DFT results

At the DFT-r2SCAN level, P5S (Imm2) (temperature: 300) shows a maximum directional lattice thermal conductivity at 300 K from the Boltzmann transport equation with r2SCAN of 13.86 W/m-K, a minimum over directions of the r2SCAN lattice thermal conductivity (LTC) at 300 K of 3.79 W/m-K, a κph anisotropy (most conductive over least conductive direction) at T = 300 K in r2SCAN of 3.7, a Tr(κL)/3 of the isotopically pure material at 300 K (BTE, r2SCAN functional) of 8.02 W/m-K, a mean relative phonon linewidth at 300 K (r2SCAN) of 0.6 % and a fraction of the phonon thermal conductivity carried by interband tunneling at 300 K (r2SCAN BTE) of 1 %.
According to DFT-r2SCAN, LiSbO3 (C2/m) has an electronic dielectric constant of 3.26, a min ω_opt(Γ) of 143 1/cm, a max. Gamma-point phonon frequency (incl. LO/TO splitting) of 734 1/cm, a lowest polar transverse optical phonon frequency ωTO of 263 1/cm and a Δn(0) of 0.77.
At the r²SCAN+U+rVV10 level, NaMnCl3 (R-3) shows an atomic volume of 23 Å³ per atom. Measurements on NaMnCl3 (R-3) find a volume of 23.36 Å³/atom (diffraction).
According to DFT-r2SCAN, TlBa2VO6 (Fm-3m) has a density ρ of 7.44 g cm⁻³, a ΔE vs. competing phases of 148 meV per atom and a cohesive energy of 5.19 eV/atom.